Q: What does DFT-PBEsol give for Cs2HgGeCl6 (Amm2)?
A: The maximum distance from Cl to its first-shell neighbors is 2.654 Å.

Q: What does revTPSS give for a nanosheet of YSbS3?
A: The electron affinity is 4.3 eV.

Q: What does DFT-PBEsol give for Li2TaAsO6 (R-3, rhombohedral)?
A: The lowest q = 0 optical phonon frequency ν_opt (minus sign if imaginary) is 85.29 cm⁻¹.

Task: estimate the GFN1-xTB (tight binding) result for Nb2SSe3 (P3m1, trigonal).
Answer: volume 17 A^3/atom

Task: estimate the r²SCAN+rVV10 result for AlB3N4 (P-6m2, hexagonal).
Answer: calculated band-gap energy 2.9 eV

Task: estimate the DFT-PBE result for In2Ga2P3Sb (Amm2).
Answer: maximum distance from P to its first-shell neighbors 2.594 Å

Q: What does HSE06@PBE give for the cadmium zinc oxide CdZn2O3 (Imm2, orthorhombic) (+1.5% biaxial strain in the (001) plane, other dimensions held)?
A: The calculated band-gap energy is 1.7 eV.

Task: estimate the revPBE+D3 result for sulfur (P3_221, trigonal) (at 1.5 GPa).
Answer: volume 22 A^3/atom
As measured, S (Fddd) at ambient pressure has a volume of 25.32 Å³/atom (diffraction).

Task: estimate the PET-OMat-S (machine-learned potential) result for BaNi2GeIn (I4mm, tetragonal).
Answer: lowest q = 0 optical phonon frequency ν_opt (minus sign if imaginary) -42.56 cm⁻¹

Task: estimate the SevenNet-l3i5 (machine-learned potential) result for the lead zirconium niobium oxide Pb2ZrNbO6 (P4/mmm, tetragonal) (at 8 GPa).
Answer: volume 14 A^3/atom

Q: What does rVV10 give for PbSnCl6 (Pmma)?
A: The density is 3.850 g/cm³, the mean distance to the closest neighbouring atom is 2.732 Å, the unit-cell parameter a is 6.861 Å, the b-axis lattice constant is 10.84 Å, the unit-cell edge length c is 6.247 Å and the mean distance between the tin site and the 6 closest atoms is 2.667 Å.

Task: estimate the DFT (LDA) result for Hg2Cd2SeSTe2 (Pmm2, orthorhombic) (-0.5% biaxial strain in the (001) plane).
Answer: maximum distance from Hg to its first-shell neighbors 2.771 Å and lattice strain perpendicular to the (001) planes 0.734 %

Task: estimate the DFT (LDA) result for GaBP2 (R3m).
Answer: B0 116 GPa

Task: estimate the DFT-PBE result for InScAl2N4 (P3m1) (+2% biaxial strain in the (10-10) plane, other dimensions held).
Answer: conduction-band effective mass 0.25 m_e

Q: What does MACE-MPA-0 (machine-learned potential) give for LiRhNiBi intermetallic (F-43m, cubic)?
A: The lowest q = 0 optical phonon frequency ν_opt (minus sign if imaginary) is 109.7 cm⁻¹.

Q: What does DFT-PBE give for the vanadium nickel antimonide V3Ni3Sb4 (I-4, tetragonal)?
A: The net spin moment is 0.3 μB/atom.